DFT results

Measurements on the (211) surface of Mo (Im-3m) find a work function of 4.36 eV ((211) face). We ran r2SCAN meta-GGA on bcc Mo(211) surface (top layer Mo, then Mo) and found that its vacuum work function is 4.09 eV. We ran r2SCAN with HSE06 band edges on a F-for-O substitution in MgHgO2 (R-3m) and found that its emission linewidth at 300 K for hole capture by the 0 charge state is 0.49 eV. When interstitial H in LiNbO3-type MgTiO3 (R3c) (in the growth that favours it most) is calculated with r2SCAN with HSE06 band edges, the formation energy ΔEf with the Fermi level at the center of the bandgap is 0.39 eV. When ScTiN2(10-11) surface (R-3m) (top layer N, then Ti) is calculated with r2SCAN meta-GGA, the vacuum work function is 4.95 eV.